Simulation summary

CuCs<sub>2</sub>SbF<sub>6</sub> (space group P4/mmm, #123), external pressure of 10 GPa / PBE+D3(BJ) / mean atomic volume 16.1 A^3/atom
zincblende cadmium sulphide (space group F-43m, #216) / r²SCAN+D3(BJ) / mean atomic volume 25.1 A^3/atom [measured: volume 24.81 Å³/atom (diffraction)]
ZrSSe (space group C2/m) / r²SCAN+rVV10 / mean atomic volume 24.3 A^3/atom
TaTi<sub>2</sub>LaO<sub>8</sub> (space group I-4m2, #119) / revPBE / conduction-band effective mass 1.10 m_e
tungsten mononitride (space group P6<sub>3</sub>mc, #186) / vdW-DF / near-Fermi-level density of states (DOS, window half-width ≈ 0.2 eV) 0.718 states/eV per atom / average v<sub>F</sub> 3.775 10⁵ m/s
hexagonal lanthanum chloride (space group P6<sub>3</sub>/m, #176), under biaxial strain of +3.6% in the (0001) plane / MACE-MPA-0 (machine-learned potential) / mean atomic volume 28.6 A^3/atom
Pt<sub>5</sub>Se<sub>4</sub> (space group P2<sub>1</sub>/c, #14), under biaxial strain of -3% in the (001) plane / PBEsol / near-Fermi-level density of states (DOS, window half-width ≈ 0.4 eV) 0.306 states/eV per atom / strain energy E<sub>s</sub> 26.90 meV/atom / mean biaxial stress (tension positive) -8.073 GPa
CuBa<sub>2</sub>Se<sub>3</sub> (space group P-6, #174) / MS2 / calculated bandgap 0.00 eV
VTiHfN<sub>3</sub> (space group I4mm, #107), under biaxial strain of -1.2% in the (001) plane / PET-OMat-S (machine-learned potential) / strain energy E<sub>s</sub> 5.779 meV/atom / mean biaxial stress (tension positive) -7.813 GPa
Ruddlesden-Popper Sr2ZrO4 (space group I4/mmm) / PBE (remark: doubtful) / conduction-band effective mass 0.53 m_e
Zn<sub>2</sub>Sn<sub>3</sub>MgO<sub>6</sub> (space group Pm, #6), under biaxial strain of -0.5% in the (001) plane / PBE+D3(BJ) / distance from O to its farthest first-shell neighbor 2.301 Å / ε<sub>zz</sub> (z normal to the (001) plane) 0.413 %
ordered Si<sub>0.5</sub>Ge<sub>0.25</sub>Sn<sub>0.25</sub> (space group P3m1, #156) / GFN1-xTB (tight binding) / mean atomic volume 25.2 A^3/atom
2H-AgGaO2 (space group P63/mmc) / LDA / calculated min. direct gap 1.583 eV [measured: AgGaO2 (β, cristobalite structure, Pna21): band gap 2.18 eV]
NiCu3 (space group R-3m) / LDA / magnetization M 0.00 μB per atom
Hg2SeTe (space group P3m1) / PBE / total energy with respect to the P-4m2 structure 9.80 meV/atom
HfPtS4 (space group P2/m), +3% uniaxial strain along [100], other dimensions held / PBE+D3(BJ) / conduction-band effective mass 0.43 m_e